We ran hybrid DFT (HSE06) on the (11-20) face of Ga2RuCa (R-3m, No. 166) (film thickness 4.2 Å) and found that its DOS near E_F (about ±0.2 eV) is 0.547 states/eV per atom.
When the (100) face of Y5TeSe5 (C2/m, No. 12) (film thickness 12.2 Å) is calculated with DFT (PBEsol), the electron work function is 3.32 eV.
We ran HSE12s on the (010) surface of orthorhombic BeSiN2 (Pna21) (8.6 Å film) and found that its calculated direct band gap is 5.011 eV.
We ran HSEsol on a two-dimensional crystal of MoCu2Se4 (P-42m, No. 111) (layer number N = 1) and found that its IP is 5.87 eV.
When Al substituting for Zn in Cu2ZnSnO4 (Pmm2) (1 in 4) is calculated with HSE06+D3(BJ) (remark: doubtful: it includes the strain energy of another functional's geometry), the substitutional energy is -2.32 eV.
When AlWMoNb3 (Cm, No. 8) is calculated with DFT (PBEsol), the DOS near E_F (about ±0.4 eV) is 0.859 states/eV per atom and the formation energy referenced to the C2/m phases of Mo4WAl and Nb4WAl is 4.956 meV/atom.
We ran DFT (r2SCAN) on the (010) surface of Co3Si (Cmcm) (11.0 Å film) (remark: doubtful: it includes the strain energy of another functional's geometry) and found that its surface energy σ is 2.35 J m-2.
When the (10-10) face of ZnMo2 (P-3m1, No. 164) (film thickness 7.7 Å) is calculated with DFT (r2SCAN), the calculated E_gap is 0.00 eV.
We ran DFT (r2SCAN) on the (101) face of GaMnSi (I4/mmm, No. 139) (film thickness 8.7 Å) (remark: doubtful) and found that its DOS near E_F (about ±0.2 eV) is 0.350 states/eV per atom, its spin polarization near the Fermi level is 29.56 % and its max. atomic spin moment m_s is 3.883 μB.
We ran DFT (PBEsol) on BaSr2La4O9 (R3) and found that its average electron effective mass is 0.54 mₑ.
We ran DFT (PBEsol) on the (11-20) face of InPdPtLa (R3m, No. 160) (film thickness 4.6 Å) (remark: doubtful) and found that its DOS near E_F (about ±0.2 eV) is 0.451 states/eV per atom.
When V substituting for Pd in TiPd2 (I4/mmm) (1 in 18) is calculated with hybrid DFT (HSE06), the DOS near E_F (about ±0.4 eV) is 0.395 states/eV per atom, the spin polarization near the Fermi level is 0.68 %, the total spin magnetic moment of the cell is 3.161 μB and the max. atomic spin moment m_s is 2.483 μB.
When a neutral B interstitial in LaYAl2 (Fm-3m) (32-atom cell) is calculated with DFT (r2SCAN), the largest displacement magnitude among host-lattice atoms is 0.167 Å.
When the (110) face of Ag3KTe2 (C2/m, No. 12) (film thickness 13.0 Å) is calculated with PBEsol+D3(BJ), the IP is 4.13 eV.
We ran DFT-LDA on the (10-10) face of TaHfN2 (P-3m1, No. 164) (film thickness 10.3 Å) and found that its DOS near E_F (about ±0.2 eV) is 0.117 states/eV per atom.
When a neutral S vacancy (site 2 of 3) in TaMoS3Te (Imm2) (24-atom cell) is calculated with hybrid DFT (HSE06) (remark: doubtful: the cells may differ in a second way, such as a distortion that only some of them made, so their differences needn't come from the stated change), the DOS near E_F (about ±0.4 eV) is 0.290 states/eV per atom.
When the Ga_B defect in Pt6Sr2BSb (R-3m, No. 166) (on 1 of 4 sublattice sites) is calculated with rev-vdW-DF2, the DOS near E_F (about ±0.4 eV) is 0.439 states/eV per atom.
When Ag6YMg5 (P2/m, No. 10) is calculated with DFT-LDA (remark: doubtful: it includes the strain energy of another functional's geometry), the E_form is -0.25 eV atom⁻¹.
When the As_Bi defect in Bi2Pb2KCs (Cm, No. 8) (on 1 of 12 sublattice sites) is calculated with DFT (r2SCAN), the DOS near E_F (about ±0.4 eV) is 0.093 states/eV per atom.
When Bi substituting for Cd (next to 3 S and 1 Se) in MgCd3S3Se (P1) (1 in 12) is calculated with DFT (PBEsol) (remark: doubtful: the moment doesn't fit the electron count, so bands are partly filled on this k-mesh), the total spin magnetic moment of the cell is 0.833 μB and the max. atomic spin moment m_s is 0.210 μB.
When the (010) face of Ca2MnO4 (dicalcium manganate) (Pbam, No. 55) (film thickness 13.9 Å) is calculated with DFT (r2SCAN), the max. atomic spin moment m_s is 2.698 μB.
We ran DFT (r2SCAN) on the (0001) face of AlAg6 (R-3, No. 148) (film thickness 9.3 Å) and found that its electron work function is 4.54 eV.
When the V_As^{×} defect (site 1 of 5) in AlIn5As5Sb (P3m1, No. 156) (36-atom simulation cell) is calculated with DFT (PBEsol), the calculated energy of the lowest unoccupied state relative to the highest occupied state is 0.000 eV.
We ran PBEsol+SOC on the V_Al^{×} defect (site 2 of 3) in Al4Ga3BN8 (Cm, No. 8) (32-atom simulation cell) and found that its total spin magnetic moment of the cell is 1.001 μB, its max. atomic spin moment m_s is 0.363 μB and its max. abs. orbital moment on a single atom is 0.000 μB.
We ran DFT (r2SCAN) on the Au_Ir defect (site 1 of 2) in IrTa (Pmma, No. 51) (on 1 of 12 sublattice sites) and found that its DOS near E_F (about ±0.4 eV) is 0.708 states/eV per atom.
We ran DFT (r2SCAN) on the B_i^{×} defect in PdIr3Ca2Ge4 (P-4m2, No. 115) (30-atom simulation cell) and found that its DOS near E_F (about ±0.4 eV) is 0.450 states/eV per atom.
We ran DFT (PBEsol) on ZnMgO2 (P3m1, No. 156) and found that its calculated maximum bandgap in the neighbourhood of the Fermi energy is 1.500 eV and its calculated energy of the lowest unoccupied state relative to the highest occupied state is 1.500 eV. Measurements on ZnMgO2 (alloy, P63mc) find a band gap of 4.5 eV (film).
We ran hybrid DFT (HSE06) on In4ScN5 (Cm, No. 8) and found that its calculated E_gap is 1.44 eV.
When Bi2Ba (I41/amd, No. 141) is calculated with hybrid DFT (HSE06), the average volume per atom is 36.3 A^3/atom.
When the (001) face of Ag2Mg4Sr (P42/mnm, No. 136) (film thickness 6.8 Å) is calculated with DFT (PBEsol) (remark: doubtful), the DOS near E_F (about ±0.2 eV) is 0.525 states/eV per atom.
When Ta3Te2 (I4/mmm, No. 139) is calculated with r²SCAN+D3(BJ), the E_form is -0.28 eV atom⁻¹.
We ran DFT (PBEsol) on Ag substituting for Mo in γ-MoC (P-6m2) (1 in 18) and found that its DOS near E_F (about ±0.4 eV) is 0.298 states/eV per atom.